Lattice constant c, by material and method

PtPb4 (P4/nbm): calculated: PBEsol 5.886 Å | expt.: 5.978 Å (powder X-ray diffraction); 5.97 Å
Sc5Sn3 (P63/mcm): calculated: PBE0 6.082 Å; AM05 6.005 Å; HSEsol 6.025 Å; PBE 6.098 Å; PBEsol 6.007 Å; vdW-DF-cx 6.015 Å; HSE06 6.087 Å; LDA 5.938 Å | expt.: 6.055 Å (diffraction)
CeCo3B2 (P6/mmm): calculated: r²SCAN 2.974 Å; PBE 3.017 Å; vdW-DF3-opt2 3 Å; vdW-DF2 3.082 Å; optB88-vdW 3.019 Å; HSE06 2.948 Å; PBEsol 2.988 Å; PBE0 2.934 Å | expt.: 3.04 Å (298 K); 3.038 Å (diffraction); 3.036 Å (298 K)
AgHg3SbO6 (R-3c): calculated: r²SCAN 12.59 Å | expt.: 12.601 Å (293 K, diffraction)
SrHCl (P4/nmm): calculated: PBE 7.024 Å; PBEsol 6.871 Å; PBE+D3(BJ) 6.912 Å | expt.: 6.961 Å (powder, Guinier X-ray diffraction); 6.947 Å (PbFCl type)
NaCrSe2 (R-3m): calculated: PBE 20.48 Å; PBEsol 20.23 Å; r²SCAN 20.25 Å | expt.: 20.48 Å (rhombohedral); 20.29 Å (NaHF2 type, hexagonal axes); 20.396 Å (300 K, diffraction)
C14 ScFe2 (P63/mmc): calculated: optB86b-vdW 7.967 Å; HSE06 8.268 Å; LDA 7.792 Å; B3LYP 8.164 Å; PBE 8.057 Å; vdW-DF-cx 7.937 Å; PBE0 8.206 Å; r²SCAN 8.129 Å | expt.: 8.104 Å (powder, energy-dispersive XRD at zero pressure); 8.093 Å (C14 MgZn2 type, polycrystal, X-ray diffraction); 8.135 Å (300 K, powder XRD)
Na14Mn2O9 (P-3): calculated: r²SCAN 9.267 Å; PBEsol 9.289 Å; PBE+U 9.437 Å | expt.: 9.353 Å (diffraction)